Simulation summary

Task: estimate the DFT-PBEsol result for BeSiAs2 (R3m).
Answer: density 4.145 g/cm³, mean distance to the nearest neighbour 2.260 Å, lattice constant a 3.762 Å, lattice constant c 18.33 Å and mean distance from the Si site to its 4 nearest neighbours 2.384 Å

Task: estimate the DFT-PBEsol result for Hf2Nb2CrC5 (R3m).
Answer: density 9.940 g/cm³, mean distance to the nearest neighbour 2.199 Å, lattice constant a 3.163 Å, lattice constant c 37.87 Å and mean distance from the Cr site to its 6 nearest neighbours 2.113 Å

Q: What does rVV10 give for PbZnO2 (P4mm)?
A: The density is 7.625 g/cm³, the mean distance to the nearest neighbour is 2.139 Å, the lattice constant a is 4.045 Å, the lattice constant c is 4.054 Å and the mean distance from the Pb site to its 4 nearest neighbours is 2.401 Å.

Task: estimate the DFT-PBEsol result for rock-salt NaH.
Answer: density 1.451 g/cm³, mean distance to the nearest neighbour 2.395 Å, lattice constant a 4.789 Å and mean distance from the H site to its 6 nearest neighbours 2.395 Å
As measured, it has a density of 1.396 g/cm³ (rock-salt) and a = 4.89 Å (rock salt).

Q: What does DFT-PBE give for HfTaSi2 (Pmmm)?
A: The density is 10.35 g/cm³, the mean distance to the nearest neighbour is 2.658 Å, the lattice constant a is 3.724 Å, the lattice constant b is 3.795 Å, the lattice constant c is 4.719 Å and the mean distance from the Hf site to its 12 nearest neighbours is 2.897 Å.

Q: What does DFT-PBE give for TiRuFe2O6 (R3)?
A: The density is 5.663 g/cm³, the mean distance to the nearest neighbour is 1.937 Å, the lattice constant a is 5.042 Å, the lattice constant c is 14.25 Å and the mean distance from the Ti site to its 6 nearest neighbours is 2.003 Å.

Task: estimate the DFT-PBE result for Hf3MoSi4 (Pm).
Answer: density 9.392 g/cm³, mean distance to the nearest neighbour 2.562 Å, lattice constant a 5.138 Å, lattice constant b 3.850 Å, lattice constant c 6.648 Å and β of the conventional cell 91.21 °

Q: What does DFT-PBE give for ZrO2 (P42/nmc)?
A: The density is 5.960 g/cm³, the lattice constant a is 3.611 Å and the lattice constant c is 5.266 Å.
Measurements on ZrO2 (P42/nmc) find a density of 6.1 g/cm³ (tetragonal, theoretical density) and a = 5.11 Å (tetragonal, face-centred fluorite-type cell).

Task: estimate the DFT-PBEsol result for PtPdGeSi (Pm).
Answer: density 10.85 g/cm³, mean distance to the nearest neighbour 2.445 Å, lattice constant a 5.636 Å, lattice constant b 3.586 Å, lattice constant c 6.093 Å and β of the conventional cell 90.13 °

Q: What does DFT (r2SCAN) give for TiTaCSi (R3m)?
A: The density is 8.250 g/cm³, the mean distance to the nearest neighbour is 2.286 Å, the lattice constant a is 3.070 Å, the lattice constant c is 19.89 Å and the mean distance from the Ta site to its 3 nearest neighbours is 2.179 Å.

Q: What does DFT-PBE give for Ni2CuSn (P4/mmm) (P4/mmm configuration, 33% heteroatomic pairs)?
A: The density is 9.125 g/cm³ and the mean distance to the nearest neighbour is 2.591 Å.

Task: estimate the DFT-PBEsol result for Ni4N (P-43m).
Answer: density 8.014 g/cm³, mean distance to the nearest neighbour 1.733 Å, lattice constant a 3.722 Å and mean distance from the Ni site to its first shell of neighbours 1.733 Å

Task: estimate the DFT-PBE result for fluorite-type PtGa2 (Fm-3m) (ε_biax = +0.8% in the (001) plane).
Answer: density 10.20 g/cm³, mean distance to the nearest neighbour 2.606 Å, shortest distance from Pt to its first shell of neighbours 2.606 Å, longest distance from Pt to its first shell of neighbours 2.606 Å and strain normal to the (001) plane -1.206 %

Task: estimate the DFT-PBE result for Mg3CdNi2Te6 (Pm).
Answer: density 4.796 g/cm³, mean distance to the nearest neighbour 2.670 Å, lattice constant a 7.689 Å, lattice constant b 4.429 Å, lattice constant c 10.86 Å and β of the conventional cell 90.12 °

Task: estimate the PBE+D3(BJ) result for Tl2AlGaSSe3 (P3m1).
Answer: density 6.104 g/cm³, mean distance to the nearest neighbour 2.558 Å, lattice constant a 3.876 Å, lattice constant c 16.19 Å and mean distance from the Tl site to its 4 nearest neighbours 2.679 Å

Task: estimate the DFT-PBEsol result for delta′-NbN (P63/mmc).
Answer: density 8.499 g/cm³, mean distance to the nearest neighbour 2.195 Å, lattice constant a 2.958 Å, lattice constant c 5.513 Å and shortest distance from Nb to another atom 2.195 Å
In the lab, it shows a = 2.968, c = 5.549 Å (δ', anti-NiAs type, 298 K). In the lab, NbN (NaCl type, Fm-3m) shows a density of 8.371 g/cm³ (298 K, theoretical, from lattice constants).

Q: What does DFT-PBE give for CaHCl (P63/mmc)?
A: The density is 2.427 g/cm³, the mean distance to the nearest neighbour is 2.487 Å, the lattice constant a is 3.847 Å, the lattice constant c is 8.171 Å and the mean distance from the Cl site to its 12 nearest neighbours is 3.018 Å.
Experiment gives CaHCl (PbClF type, P4/nmm) a density of 2.45 g/cm³ (298 K).

Q: What does DFT-PBEsol give for NaAlSi (P4/nmm)?
A: The density is 2.102 g/cm³, the mean distance to the nearest neighbour is 2.747 Å, the lattice constant a is 4.109 Å, the lattice constant c is 7.306 Å and the mean distance from the Si site to its 4 nearest neighbours is 2.564 Å.
As measured, it has a = 4.135, c = 7.379 Å (diffraction).

Task: estimate the DFT-PBEsol result for InGaP2 (P3m1).
Answer: density 4.510 g/cm³, mean distance to the nearest neighbour 2.405 Å, lattice constant a 3.986 Å, lattice constant c 6.593 Å and mean distance from the P site to its 4 nearest neighbours 2.453 Å

Task: estimate the DFT-PBEsol result for TlInZr2O6 (Amm2).
Answer: density 4.984 g/cm³, mean distance to the nearest neighbour 2.041 Å, lattice constant a 7.212 Å, lattice constant b 6.102 Å, lattice constant c 9.050 Å and mean distance from the In site to its 5 nearest neighbours 2.115 Å

Task: estimate the DFT-PBE result for NiMo (P4/mmm).
Answer: density 9.719 g/cm³, mean distance to the nearest neighbour 2.635 Å, lattice constant a 2.635 Å, lattice constant c 3.805 Å and mean distance from the Mo site to its 12 nearest neighbours 2.654 Å

Task: estimate the DFT-PBEsol result for TaNi3GeSi3 (Pm).
Answer: density 8.081 g/cm³, mean distance to the nearest neighbour 2.355 Å, lattice constant a 5.662 Å, lattice constant b 2.901 Å, lattice constant c 6.432 Å and β of the conventional cell 91.41 °

Q: What does DFT-PBEsol give for Ruddlesden–Popper Ba3Sn2O7?
A: The density is 6.888 g/cm³, the mean distance to the nearest neighbour is 2.226 Å, the lattice constant a is 4.143 Å, the lattice constant c is 21.39 Å and the mean distance from the Sn site to its 6 nearest neighbours is 2.070 Å.
In experiments on Ba3Sn2O7 (I4/mmm), a = 4.129, c = 21.46 Å (powder).

Task: estimate the DFT-PBEsol result for HfZr2TaSi4 (Pmmm).
Answer: density 8.049 g/cm³, mean distance to the nearest neighbour 2.668 Å, lattice constant a 3.791 Å, lattice constant b 4.689 Å, lattice constant c 7.593 Å and mean distance from the Hf site to its 4 nearest neighbours 2.661 Å